Simulation summary

crystal; symmetry; system; method; remark; result; lab value
Zr2ScN2 (001); Immm; -; r2SCAN; -; surface energy σ 1.92 J m⁻²; -
Al2GeS; I-42d; -; AMSET without the carriers' screening of phonons (r²SCAN's bands fitted to HSE06's, with spin-orbit coupling); -; "p-type carrier mobility at 600 K computed with AMSET 20 cm²/Vs; (S²σ)_max for hole doping (AMSET, T = 600 K) 35.2 μW/(cm K²); AMSET-predicted Seebeck coefficient α at n_h = 10¹⁹ cm⁻³ and T = 600 K 517 μV K⁻¹; p-type zT_max at 600 K for an assumed κ_lat 1.11; μ_h (AMSET, 600 K, second-best axis) 19 cm²/Vs; intrinsic hole–polar-phonon scattering rate at 600 K 72.8 per ps"; -
Ti2S; Pnnm; wavelength: 633, thickness: 10; PBEsol; -; CIELAB a* − b* -1.5; -
SnSe2; Fd-3m; -; r2SCAN; -; "lattice thermal conductivity along the a axis at 300 K from the Boltzmann transport equation with r2SCAN 3.68 W/m-K; BTE-calculated b-direction phonon thermal conductivity κ_ph at 300 K in r2SCAN 3.68 W/m-K; lattice thermal conductivity along the c axis at 300 K (BTE, r2SCAN) 3.68 W/m-K; Λ_50 at 300 K (phonon BTE, r2SCAN) 62.4 nm; isotopically pure average lattice thermal conductivity at 300 K (r2SCAN, BTE) 3.75 W/m-K; four-phonon scattering fraction for heat-carrying modes at 300 K from the Boltzmann transport equation with r2SCAN 4.5 %"; SnSe2 (P-3m1): thermal conductivity = 6.9 W/(m K) (single crystal, in the basal plane, 300 K, laser flash), thermal conductivity = 0.9 W/(m K) (single crystal, along c, 300 K, laser flash)
Ga3Sc2Y3O12; Ia-3d; -; r2SCAN; -; formation energy -3.26 eV per atom; -
Rh5Zr3 (221); Cmcm; -; r2SCAN; -; E_vac − E_F 4.10 eV; -
TiMnPr2O6; P2_1/c; -; r²SCAN+U; 4f moments left out; "max. atomic moment 4.18 μB; μ_0M 0.00 T; energy by which FM order is favored over the best competing order -3 meV per magnetic atom"; -
LiSbO3; R-3; -; r2SCAN; -; atomic volume 11.3 Å³ per atom; LiSbO3 (Pnna): volume = 10.78 Å³/atom (diffraction)
InZnAsTe; R3m; temperature: 300, mass of: Te, mass: 32.0; Boltzmann equation in r²SCAN, with Te's mass set to 32; -; "relative coherence contribution to the lattice thermal conductivity at 300 K (BTE, r2SCAN, one element's mass changed) 0.42 %; 4-phonon to total scattering rate ratio τ_4ph⁻¹/τ_tot⁻¹ for heat-carrying modes with one element's mass rescaled (phonon BTE, r2SCAN, 300 K) 17.6 %; κ-weighted median phonon MFP at 300 K with mass substitution on one element (Boltzmann transport, r2SCAN meta-GGA) 375.3 nm; κ_L along a at 300 K (BTE, r2SCAN, one element's mass modified) 17.28 W/m-K; r2SCAN lattice thermal conductivity κ_lat in the b direction at 300 K from the Boltzmann transport equation with one element's mass altered 17.28 W/m-K; c-axis lattice thermal conductivity at 300 K from the Boltzmann transport equation in r2SCAN with the atomic mass of one element altered 15.30 W/m-K"; -
AlNiTh (21-30); P-62m; no spin; r2SCAN; -; surface energy σ 1.56 J m⁻²; -
Bi2Mg2La (10-12); P-3m1; -; r2SCAN; -; surface energy σ 0.43 J m⁻²; -
SnRh3Mg3; R-3m; -; r2SCAN; -; "D_calc 6.98 g/cm³; E_hull (compound itself excluded from the hull) 7 meV per atom; crystal binding energy relative to isolated atoms 4.10 eV per atom; total density of states (TDOS) at E_F 0.15 per eV per atom"; -
GaInZnO4; R3m; -; strained cells' levels (r²SCAN, without spin-orbit coupling); -; electron DP constant 5.9 eV; -
Nb3AlC2; P63/mmc; -; rev-vdW-DF2; -; formation energy -0.62 eV per atom; -
MoCaN3; C2/m; -; r2SCAN; -; κ_L along the highest-κ direction at 300 K (r2SCAN, BTE) 9.88 W/m-K; -
SnRh2Ba2; Immm; start: r²SCAN; G₀W₀@r²SCAN; -; "G0W0 electron lifetime at 2 eV 5.4 fs; electron λ_inel (2 eV, G₀W₀) 2.0 nm; quasihole lifetime at 2 eV from one-shot GW 2.6 fs; hot-hole inelastic mean free path λ_h at 2 eV from one-shot GW 0.4 nm; electron λ_inel (5 eV, G₀W₀) 0.73 nm"; -
Ca2PF; R-3m; -; r2SCAN; -; formation energy -2.22 eV per atom; -
Ba2V3O9; P21; -; derived from Berry phases for the Born charges (r²SCAN+U); -; largest principal value of Z*(V) 5.62 e; -
BeZnO2; Pna2_1; -; r²SCANh; -; magnetic moment per atom 0.00 μB per atom; -
HfNb2C2; Immm; -; the Boltzmann equation for a metal (r²SCAN, scaled by Ziman's formula, with PBEsol's spin-orbit correction); -; phonon contribution to the resistivity at 77 K from Ziman's formula with the r2SCAN functional and any spin-orbit coupling (SOC) correction 1.95 μΩ cm; -
CuLi3O3 (101); P4_2/mnm; -; r²SCAN+U; -; ionization potential (IP) 4.99 eV; -
Zn3In2Te6; C2; temperature: 300; Boltzmann equation in r²SCAN+U; -; "average lattice thermal conductivity at 300 K (r2SCAN+U) 3.70 W/m-K; lowest directional κ_L at 300 K (r2SCAN+U, phonon BTE) 3.56 W/m-K; ratio of maximum to minimum directional lattice thermal conductivity at 300 K from the Boltzmann transport equation with r2SCAN+U 1.12; mean relative phonon linewidth at 300 K (BTE, r2SCAN+U) 1.18 %; proportion of κ_lat due to intermode phonon tunnelling at 300 K (Boltzmann transport, r²SCAN+U) 1.76 %"; -
ZnHg2Se3; Imm2; -; r2SCAN; -; "D_calc 7.20 g/cm³; E_hull (compound itself excluded from the hull) 14 meV per atom; crystal binding energy relative to isolated atoms 2.11 eV per atom; total density of states (TDOS) at E_F 0.00 per eV per atom"; -
Ba2SeO5; I4mm; -; HSE06+D3; -; atomic volume 16.5 Å³ per atom; -
VZrSi; P4/nmm; -; r2SCAN; -; "G 78 GPa; elastic modulus 201 GPa"; -
ZnLi2SiSe4; I-42m; -; HSE06; -; calculated VBM–CBM gap 2.87 eV; -
NiSm2P2; P6_3/mmc; -; r2SCAN; -; intrinsic resistivity at 300 K 39.0 μΩ cm; -
Ta8Ru; R-3; (21-31) surface; r²SCAN+rVV10; -; surface energy σ 3.23 J m⁻²; -
IrTiZr; Imma; -; the Boltzmann equation for a metal (r²SCAN, scaled by Ziman's formula, with PBEsol's spin-orbit correction); -; phonon contribution to the resistivity at 77 K from Ziman's formula with the r2SCAN functional and any spin-orbit coupling (SOC) correction 6.03 μΩ cm; -
GaCoHf4; F-43m; -; r2SCAN; -; formation energy -0.30 eV per atom; -
GaScS3; Cmc2_1; temperature: 900, carriers: electrons, doping: 19; strained cells' stresses (r²SCAN+rVV10); -; longitudinal elastic modulus (AMSET input) 69 GPa; -
Sc3PS2; Immm; -; r2SCAN; -; "G 67 GPa; elastic modulus 164 GPa"; -